Calculated properties

hexagonal La2O3 [P-3m1], +0.75% biaxial strain in the (0001) plane by PBEsol (remark: without LO-TO splitting) -> highest Γ-point phonon frequency 437 1/cm [lab value: unstrained La2O3 (P-3m1): highest zone-centre phonon = 408 cm⁻¹ (single crystal, Raman spectroscopy)]
PbSe, two-dimensional crystal, +1% in-plane uniaxial strain perpendicular to the shortest lattice vector by PBEsol (remark: without LO-TO splitting) -> highest Γ-point phonon frequency 171 1/cm